{"formula": "beta-cristobalite SiO2", "sg": "I-42d", "case": "(110) surface, 8.9 Å film", "xc": "GGA-PBE", "electron affinity [eV]": 4.55, "experiment": "SiO2 (amorphous): electron affinity 0.9 eV (298 K)"}
{"formula": "W", "sg": "Im-3m", "xc": "rSCAN", "density of states within about 0.4 eV of the Fermi level [states/eV per atom]": 0.441, "Drude plasma energy (mean over directions) [eV]": 7.450, "resistivity times mean free path, ρλ (mean over directions) [10⁻¹⁶ Ω m²]": 8.918, "experiment": "plasma energy 6.2 eV (295 K, Drude fit); W (Im-3m): product of resistivity and mean free path 10.1 10⁻¹⁶ Ω m² (film, by Fuchs' model, Fuchs-Sondheimer fit of resistivity against thickness)"}
{"formula": "GeSiO4", "sg": "Pmn2_1", "case": "N at the O position (N_O) (next to 1 Ge and 2 Si), with 12.5% nitrogen", "xc": "GGA-PBEsol", "net spin moment of the cell [μB]": 1, "largest spin moment on one atom [μB]": 0.563}
{"formula": "CrZn3As2Cl2", "sg": "Cmm2", "xc": "GGA-PBEsol", "density of states within about 0.4 eV of the Fermi level [states/eV per atom]": 0.232, "spin polarisation near the Fermi level [%]": 82.71, "largest spin moment on one atom [μB]": 3.307}
{"formula": "BaAg2O2", "sg": "I4_1/amd", "xc": "GGA-PBEsol", "computed widest gap near the Fermi level [eV]": 1.879, "computed gap between filled and empty levels [eV]": 1.879}
{"formula": "GaS", "sg": "P63mc", "xc": "r²SCAN+D3(BJ)", "computed band gap [eV]": 1.82, "experiment": "GaS (P63/mmc): band gap 2.5 eV"}
{"formula": "body-centered cubic Nb", "case": "(001) surface plane, 16.5 Å thick film", "xc": "GGA-PBE", "density of states within about 0.2 eV of the Fermi level [states/eV per atom]": 1.352}
{"formula": "CdInAlO4", "sg": "R3m", "xc": "GGA-PBEsol", "computed widest gap near the Fermi level [eV]": 0.811, "computed gap between filled and empty levels [eV]": 0.811}
{"formula": "TaNb3As4P4", "sg": "Cm", "xc": "PET-MAD-S 1.6 (machine-learned potential)", "formation energy [eV per atom]": -0.66}
{"formula": "W4BO", "sg": "I-4m2", "case": "(100) surface, 8.7 Å film", "xc": "RPBE", "remark": "doubtful: it includes the strain energy of another functional's geometry", "surface energy [J/m²]": 1.85}
{"formula": "RbThCuS3", "sg": "Cmcm", "case": "neutral H interstitial, 36-atom cell", "xc": "HSE03", "computed gap between filled and empty levels [eV]": 1.370, "net spin moment of the cell [μB]": 1, "largest spin moment on one atom [μB]": 0.430}
{"formula": "rutile SnO2", "sg": "P4_2/mnm", "case": "(100) surface plane, 7.2 Å thick film", "xc": "GGA-PBEsol", "electron affinity [eV]": 6.39, "experiment": "SnO2 (P42/mnm): electron affinity 4.9 eV"}
{"formula": "Sn2GeS5Se", "case": "freestanding sheet", "xc": "revPBE", "computed band gap [eV]": 1.20}
{"formula": "MnPtAs", "sg": "F-43m", "case": "(110) surface plane, 4.2 Å thick film", "xc": "GGA-PBEsol", "net magnetic moment [μB per atom]": 1.40}
{"formula": "M'-LuTaO4", "xc": "r²SCAN", "hole mass (harmonic mean over directions) [m_e]": 2.004}
{"formula": "Pb5S4Se", "sg": "Immm", "xc": "r²SCAN", "remark": "doubtful", "hole mass (harmonic mean over directions) [m_e]": 0.155}
{"formula": "HfZrO4", "sg": "P-4m2", "case": "neutral Zr interstitial (Zr_i), vs. pure elements, 24 atoms/cell", "xc": "MACE-MPA-0 (machine-learned potential)", "formation energy [eV]": 4.86}
{"formula": "CuCrO2", "sg": "C2/m", "case": "neutral Cu vacancy, 32-atom cell, from the pure elements", "xc": "GGA-PBEsol", "formation energy [eV]": 0.62}
{"formula": "Sr2HfTiO6", "sg": "I4/m", "case": "(100) surface plane, 8.4 Å thick film", "xc": "GGA-PBEsol", "electron affinity [eV]": 3.19}
{"formula": "HfZrTiN3", "sg": "Imm2", "case": "neutral antisite Ti on the Zr sublattice (Ti_Zr), 30-atom host supercell", "xc": "GGA-PBE", "density of states within about 0.4 eV of the Fermi level [states/eV per atom]": 0.394}
{"formula": "AgCu3O2", "sg": "R-3m", "case": "(0001) surface plane, 6.2 Å thick film", "xc": "LDA", "ionization potential [eV]": 5.98}
{"formula": "Sr2FeO4", "case": "(001)-oriented film, approximately 12 Å thick, indexed in the ordered unit cell, with Mg on the outermost Sr sites", "xc": "GGA-PBE", "work function [eV]": 4.66}
{"formula": "Zr3CN2", "sg": "Immm", "case": "(010) surface plane, 6.9 Å thick film", "xc": "PET-MAD-S 1.6 (machine-learned potential)", "surface energy [J/m²]": 1.66}
{"formula": "CoPtAuCu", "sg": "Pmm2", "case": "(110) surface plane, 8.9 Å thick film", "xc": "GGA-PBE", "net magnetic moment [μB per atom]": 0.58}